CuLa3SiS7 in P6_3, #173 by DD-RSH-CAM → calculated DD-RSH-CAM band gap 3.02 eV
MoSn11Sr4O16 in P1, #1 by DFT-r2SCAN → ΔH_f -1.74 eV per atom
CuAu-I Ga0.5Al0.5As by HSEsol → atomic volume 22.4 Å³/atom
Cu2BaGeSe4 in P3_121, #152 by DD-r²SCANH with spin-orbit coupling → calculated energy gap 1.57 eV [lab value: band gap 1.88 eV (powder)]